Calculated properties

At the PBE level, CuIrMoW (Pmm2) shows a density of states within about 0.2 eV of the Fermi level of 0.681 states/eV per atom and a mean Fermi velocity of 4.040 10⁵ m/s. According to optB86b-vdW, rock-salt AsY (Fm-3m) has a density of states within about 0.2 eV of the Fermi level of 0.112 states/eV per atom. According to WC, CMoW (P3m1) has a density of states within about 0.2 eV of the Fermi level of 0.470 states/eV per atom and a mean Fermi velocity of 6.469 10⁵ m/s. According to LDA, Ag2AlSc (Fm-3m) has a density of states within about 0.2 eV of the Fermi level of 0.391 states/eV per atom and a mean Fermi velocity of 6.093 10⁵ m/s. According to LDA, hcp Y (P63/mmc) has a density of states within about 0.2 eV of the Fermi level of 1.913 states/eV per atom and a mean Fermi velocity of 2.588 10⁵ m/s. According to LDA, hexagonal CW has a density of states within about 0.2 eV of the Fermi level of 0.150 states/eV per atom, a Drude plasma energy (mean over directions) of 3.438 eV, a Drude plasma energy (in the basal plane) of 3.501 eV, a Drude plasma energy (along c) of 3.309 eV, a resistivity times mean free path, ρλ (mean over directions) of 23.62 10⁻¹⁶ Ω m² and a resistivity times mean free path, ρλ (in the basal plane) of 22.24 10⁻¹⁶ Ω m². At the rev-vdW-DF2 level, fcc Ir (Fm-3m) (at 5 GPa) shows a density of states within about 0.2 eV of the Fermi level of 0.925 states/eV per atom, a mean Fermi velocity of 7.822 10⁵ m/s, a Drude plasma energy (mean over directions) of 10.61 eV and a resistivity times mean free path, ρλ (mean over directions) of 3.688 10⁻¹⁶ Ω m². In experiments on Ir (Fm-3m), the product of resistivity and mean free path is 3.8 10⁻¹⁶ Ω m² (film, 295 K, by Fuchs' model, Fuchs-Sondheimer fit of resistivity against thickness). According to PBE, AlB2-type B2Ti (P6/mmm) (-4.5% biaxial strain in the (0001) plane, other dimensions held) has a density of states within about 0.2 eV of the Fermi level of 0.112 states/eV per atom.